{"compound": "ordered Hf0.6Zr0.4N", "space_group": "R-3m, rhombohedral", "method": "r2SCAN+SOC", "density of states N(E) averaged over approximately EF ± 0.4 eV [states/eV per atom]": 0.317}
{"compound": "In3AsSb2", "space_group": "Imm2", "system": "(100) surface, 4.6 Å film", "method": "DFT-PBE", "calculated smallest direct gap [eV]": 1.403}
{"compound": "chalcopyrite CuInS2", "method": "WC", "enthalpy of formation [eV atom⁻¹]": -0.5, "experiment": "formation enthalpy -221.7 kJ/mol, or -0.5744 eV/atom"}
{"compound": "zinc-blende AlAs", "space_group": "F-43m", "system": "Ge substituting for As, 1 in 27", "method": "r2SCAN+rVV10", "remark": "doubtful", "total spin magnetic moment of the cell [μ_B]": 0.250, "maximum local spin moment [μ_B]": 0.044}
{"compound": "TaNbAsP", "space_group": "Pc", "system": "(010) surface, 4.8 Å film", "method": "BLYP", "E_vac − EF [eV]": 4.2}
{"compound": "(001)-oriented beta-PtI2 surface", "system": "13.6 Å thick layer", "method": "HSE06@PBE", "E_vac − E_VBM [eV]": 6.4}
{"compound": "CsPbBrCl2", "space_group": "Pmn21, orthorhombic", "method": "PET-OMAD-S+D3(BJ) (machine-learned potential)", "shear modulus (VRH average) [GPa]": 8.90, "aggregate Young's modulus Y (VRH) [GPa]": 23.28, "maximum phonon frequency at Γ (simulation cell) [cm^-1]": 218.1, "mixing energy relative to CsPbBr3 and CsPbCl3 in the Pnma structure [meV atom⁻¹]": 2.752, "Hill-averaged Poisson ratio": 0.308, "vL (polycrystal) [km/s]": 2.507}
{"compound": "(100)-oriented Mg3SSe2 surface", "space_group": "I-4m2, tetragonal", "system": "8.3 Å thick layer", "method": "DFT (r2SCAN)", "calculated smallest direct gap [eV]": 3.501}
{"compound": "(0001)-oriented α-Ti surface", "system": "9.2 Å thick layer", "method": "MS2", "E_vac − EF [eV]": 4.6, "experiment": "work function 4.6 eV ((0001) face)"}
{"compound": "WHfSTe3", "space_group": "P3m1, trigonal", "system": "substitutional vanadium impurity at the Hf site, 1 out of 4", "method": "rev-vdW-DF2", "density of states N(E) averaged over approximately EF ± 0.4 eV [states/eV per atom]": 0.527}
{"compound": "(100)-oriented NbIrSi surface", "space_group": "Pnma, orthorhombic", "system": "9.6 Å thick layer", "method": "DFT-PBEsol", "mean NN distance [angstrom]": 2.466, "film thickness (nucleus to nucleus) [angstrom]": 9.251, "shortest nearest-neighbor distance [angstrom]": 2.353}
{"compound": "ordered Hf0.5Zr0.5S2", "space_group": "C2/m, monoclinic", "system": "freestanding sheet, layer number N = 1", "method": "PBE+rVV10L", "E_vac − E_VBM [eV]": 6.4}
{"compound": "BaSrZr2O6", "space_group": "I-42m", "system": "(100) surface, 8.8 Å film", "method": "rigid-ion Morse (force field)", "surface formation energy [J m⁻²]": 2.0}
{"compound": "NbAs2", "space_group": "C2/m", "system": "(100) surface, 8.2 Å film", "method": "PET-OMat-S+D3(BJ) (machine-learned potential)", "surface formation energy [J m⁻²]": 1.7}
{"compound": "Ru", "system": "slab cut parallel to the (10-10) plane, approximately 9 Å thick, with Mo on the outermost Ru sites", "method": "DFT-PBE", "density of states N(E) averaged over approximately EF ± 0.2 eV [states/eV per atom]": 1.050}
{"compound": "MgZn5GaAl3O12", "space_group": "Cm, monoclinic", "method": "MACE-MPA-0 (machine-learned potential)", "incompressibility [GPa]": 159}
{"compound": "rock-salt PbTe", "space_group": "Fm-3m", "system": "neutral Te vacancy, 32-atom cell, Pb-rich", "method": "MACE-MPA-0 (machine-learned potential)", "energy of formation [eV]": 0.8}
{"compound": "1T-TiTe2", "method": "PBE+D3(BJ)", "cell length a [angstrom]": 3.699, "unit-cell parameter c [angstrom]": 6.379, "ρ_calc [g/cm³]": 6.660, "mean NN distance [angstrom]": 2.748, "mean interlayer d-spacing [angstrom]": 6.379, "experiment": "a = 3.76, c = 6.52 Å (CdI2 type), density 6.34 g/cm³ (hexagonal)"}
{"compound": "β-tridymite SiO2", "space_group": "P63/mmc, hexagonal", "method": "SevenNet-0 (machine-learned potential)", "enthalpy of formation [eV atom⁻¹]": -2.8, "experiment": "SiO2 (alpha quartz, P3121): formation enthalpy -910.94 kJ/mol, or -3.1471 eV/atom"}
{"compound": "(0001)-oriented corundum-type In2O3 surface", "space_group": "R-3c, rhombohedral", "system": "4.8 Å thick layer", "method": "PET-OMat-S (machine-learned potential)", "surface formation energy [J m⁻²]": 1.1}
{"compound": "ordered Mo0.5W0.5O3", "space_group": "P4mm, tetragonal", "system": "V_Mo^0, cell size N_atoms = 32", "method": "DFT-PBEsol", "remark": "doubtful: the moment doesn't fit the electron count, so bands are partly filled on this k-mesh", "total spin magnetic moment of the cell [μ_B]": 0.847, "maximum local spin moment [μ_B]": 0.128}
{"compound": "Zn3SeTe2", "space_group": "P3m1, trigonal", "method": "PET-OMAD-S (machine-learned potential)", "incompressibility [GPa]": 53}
{"compound": "YScInN3", "system": "slab cut parallel to the (010) plane, approximately 7 Å thick, indexed in the ordered unit cell, with Lu on the outermost Y sites", "method": "DFT-PBE", "mean NN distance [angstrom]": 2.281, "thickness t measured between outermost atomic centres [angstrom]": 4.722, "first-neighbor distance from a substitutional site to the film's host atoms [angstrom]": 2.254}
{"compound": "(11-20)-oriented NiPd surface", "space_group": "R-3m, rhombohedral", "system": "5.3 Å thick layer", "method": "DFT-PBE", "net magnetic moment μ [μ_B/atom]": 0.6}